Simulation summary

Task: estimate the hybrid DFT (HSE06) result for Al2GeSe in I-42d (-1.6% biaxial strain in the (001) plane).
Answer: cell length a 5.634 Å, c-axis length 11.75 Å, density 3.660 g/cc, avg. NN distance r_NN 2.450 Å, shortest Ge–neighbor distance in the first coordination shell 2.423 Å and longest Ge bond length in the first coordination shell 2.423 Å

Q: What does BEEF-vdW give for orthorhombic LaOsAl4 in Pmma (under biaxial strain of -1.2% in the (010) plane) (remark: doubtful)?
A: The E_strain is 2.859 meV/atom.

Task: estimate the DFT-LDA result for V3Mo2Cr4 in P-3m1.
Answer: DOS within ~0.2 eV of E_F 0.578 states/eV per atom

Q: What does hybrid DFT (HSE06) give for tetragonal Hf2CoIn in P4/mmm (moments aligned ferromagnetically)?
A: The DOS within ~0.4 eV of E_F is 0.514 states/eV per atom, the spin polarization around the Fermi energy is 7.33 % and the largest atomic spin magnetic moment is 1.649 μ_B.

Q: What does DFT (r2SCAN) give for hexagonal Zr6ZnSb2 in P-62m (1 GPa)?
A: The DOS within ~0.2 eV of E_F is 0.534 states/eV per atom.

Q: What does BEEF-vdW give for Cr4Mo3 in C2/m?
A: The DOS within ~0.2 eV of E_F is 0.770 states/eV per atom.

Task: estimate the mBEEF result for Sr4Cr3O10 in I4/mmm (remark: not the ground state).
Answer: spin polarization around the Fermi energy 99.62 %

Q: What does r2SCAN+rVV10 give for tetragonal Nb4CrMoB4 in P4/m?
A: The DOS within ~0.2 eV of E_F is 0.316 states/eV per atom.

Q: What does DFT-LDA give for NbIrGa5 in P4/mmm?
A: The calculated band-gap energy is 0.0 eV.

Task: estimate the DFT (r2SCAN) result for ZnSb2O6 in C2/m (remark: doubtful).
Answer: harmonic mean of the directional hole effective masses 1.483 m₀

Q: What does DFT (r2SCAN) give for rhombohedral V9Nb4 in R-3m?
A: The DOS within ~0.4 eV of E_F is 1.128 states/eV per atom.

Q: What does OFR2 give for Nb8Au in I4/mmm (+2% biaxial strain in the (001) plane)?
A: The DOS within ~0.2 eV of E_F is 0.912 states/eV per atom.

Q: What does DFT (PBEsol) give for monoclinic ordered AgNbSe0.5S2.5 in Cm (3 GPa) (remark: doubtful: the average over energy may be far from the value at the Fermi level itself, and can even change the other way)?
A: The DOS within ~0.2 eV of E_F is 0.452 states/eV per atom.

Experimentally, SiSe2 (Ibam) at ambient pressure has a volume of 28.28 Å³/atom (diffraction).
Q: What does DFT (r2SCAN) give for tetragonal SiSe2 in I-42d (6 GPa)?
A: The cell volume per atom is 22 Å³/atom.

Task: estimate the DFT-LDA result for Ba5Mg in P-62m.
Answer: DOS within ~0.2 eV of E_F 1.477 states/eV per atom

Task: estimate the DFT (PBEsol) result for tetragonal Sc3CoAg2 in P4/mmm (under biaxial strain of +1.5% in the (001) plane).
Answer: cell length a 3.231 Å, c-axis length 10.30 Å, density 6.326 g/cc, avg. NN distance r_NN 2.824 Å, shortest Co–neighbor distance in the first coordination shell 2.723 Å and longest Co bond length in the first coordination shell 2.723 Å